Simulation summary

At the r²SCAN level, NaLaOsH6 (space group F-43m) shows a total magnetic moment per atom of 0.0 μB/atom.

According to r²SCAN, PtNa2H6 (space group I4/mmm) has a total magnetic moment per atom of 0.0 μB/atom.

At the r²SCAN level, GaZnSc2 (space group P4/mmm) shows a total magnetic moment per atom of 0.0 μB/atom.

According to PBE, U2Li3N5 (space group Cmmm) has a total magnetic moment per atom of 0.0 μB/atom.

At the r2SCAN+D4 level, SiIF3 (space group P21/m) shows a total magnetic moment per atom of 0.0 μB/atom.

According to r²SCAN, LuUSe4 (space group Imm2) has a total magnetic moment per atom of 0.0 μB/atom.

According to r²SCAN, RhCoMnSb (space group F-43m) has a total magnetic moment per atom of 1.5 μB/atom. In experiments on RhCoMnSb (alloy, F-43m), the saturation moment per atom is 1.375 μB (5 K, SQUID magnetometry).

At the PBE level, Cr5TlTe6Se2 (space group C2/m) shows a total magnetic moment per atom of 1.1 μB/atom.

According to PBE, Rb3CrO4 (space group P21/m) has a total magnetic moment per atom of 0.1 μB/atom.

According to r2SCAN+rVV10, rubidium metaphosphate (space group P21/c) has a total magnetic moment per atom of 0.0 μB/atom.

At the r²SCAN level, BeFeMnSi (space group I-4m2) shows a total magnetic moment per atom of 0.6 μB/atom.

According to HSEsol, ZrI2Br (space group Amm2) has a total magnetic moment per atom of 0.0 μB/atom.

According to r²SCAN, ScBiRa2O6 (space group Fm-3m) has a total magnetic moment per atom of 0.0 μB/atom.

According to r2SCAN+rVV10, AuCs3O2 (space group Ibam) has a total magnetic moment per atom of 0.0 μB/atom.

According to r²SCAN, HfGd2O5 (space group Cmcm) has a total magnetic moment per atom of 0.0 μB/atom.

At the r²SCAN level, ScAg2 (space group I4/mmm) shows a total magnetic moment per atom of 0.0 μB/atom.

At the r²SCAN level, K3SbS4 (space group I-43m) shows a total magnetic moment per atom of 0.0 μB/atom.

According to PBE, RbLi4F5 (space group Amm2) has a total magnetic moment per atom of 0.0 μB/atom.

According to r2SCAN+U+rVV10, Cr2GeO6 (space group P21) has a total magnetic moment per atom of 0.4 μB/atom.

At the r²SCAN level, rutile tantalum dioxide (space group P42/mnm) shows a total magnetic moment per atom of 0.0 μB/atom.

At the r²SCAN level, C3H3N3Cl4 (space group C2) shows a total magnetic moment per atom of 0.0 μB/atom.

According to r²SCAN, Mn2BeAl (space group P4/mmm) has a total magnetic moment per atom of 1.4 μB/atom.

According to PBE, beryllium metaphosphate (space group I4122) has a total magnetic moment per atom of 0.0 μB/atom.

According to PBE, strontium tungstate (space group I-42m) has a total magnetic moment per atom of 0.0 μB/atom.

According to r2SCAN+U, LiInCr4O8 (space group F-43m) (remark: the magnetic order is undecided) has a total magnetic moment per atom of 0.0 μB/atom.

At the r²SCAN level, Cu2CdGeTe4 (space group I-42m) shows a total magnetic moment per atom of 0.0 μB/atom.

At the r²SCAN level, CsAuSe2O8 (space group C2/m) shows a total magnetic moment per atom of 0.0 μB/atom.

According to r²SCAN, AlRh4Mn3 (space group P4/mmm) has a total magnetic moment per atom of 0.0 μB/atom.

At the r²SCAN level, RbZnGaAs2 (space group I-4m2) shows a total magnetic moment per atom of 0.0 μB/atom.

According to r²SCAN, MnCaAs2 (space group Imm2) has a total magnetic moment per atom of 0.0 μB/atom.

At the PBE level, GdBS3 (space group Pna21) shows a total magnetic moment per atom of 0.0 μB/atom.

According to r²SCAN, CaCo2As2 (space group I4/mmm) has a total magnetic moment per atom of 0.3 μB/atom.